Computed values

Calculations on NaCl-type potassium iodide (-1.5% uniaxial strain along [110]) with DFT (PBEsol) (remark: without LO-TO splitting) yield a maximum zone-center phonon frequency (no LO-TO splitting) of 102 1/cm. In the lab, KI (Fm-3m) shows a highest zone-centre phonon of 101 cm⁻¹ (film, far-infrared transmission).
Calculations on Zr3Ti5Si8 [Pmm2] with PET-OMAD-S (machine-learned potential) (remark: without LO-TO splitting) yield a maximum zone-center phonon frequency (no LO-TO splitting) of 395 1/cm.
With DFT (PBEsol), we obtain for cubic barium metastannate (+0.75% uniaxial strain along [110]) (remark: without LO-TO splitting) a maximum zone-center phonon frequency (no LO-TO splitting) of 614 1/cm. When BaSnO3 (cubic perovskite, Pm-3m) is measured, the highest zone-centre phonon is 723 cm⁻¹ (single crystal, LO3 mode, flux-grown, far-IR spectroscopy).
Calculations on D03 Cu3Al [Fm-3m] with MACE-MPA-0 (machine-learned potential) (remark: without LO-TO splitting) yield a maximum zone-center phonon frequency (no LO-TO splitting) of 286 1/cm.
Calculations on tetragonal Gd2AsO2 [I4/mmm] with MACE-MPA-0 (machine-learned potential) (remark: without LO-TO splitting) yield a maximum zone-center phonon frequency (no LO-TO splitting) of 524 1/cm.
Calculations on orthorhombic MgCdHgO3 [Cmc21] with PET-OMat-S (machine-learned potential) (remark: without LO-TO splitting) yield a maximum zone-center phonon frequency (no LO-TO splitting) of 528 1/cm.
With MACE-MPA-0 (machine-learned potential), we obtain for Os [P63/mmc] (remark: without LO-TO splitting) a maximum zone-center phonon frequency (no LO-TO splitting) of 171 1/cm.
With PBE+D3(BJ), we obtain for rhombohedral WSSe [R3m] (at 2 GPa) (remark: without LO-TO splitting) a maximum zone-center phonon frequency (no LO-TO splitting) of 419 1/cm. Experiment gives WSSe (P3m1) a highest zone-centre phonon of 422 cm⁻¹ (film, 1 layer, 10 K, Raman).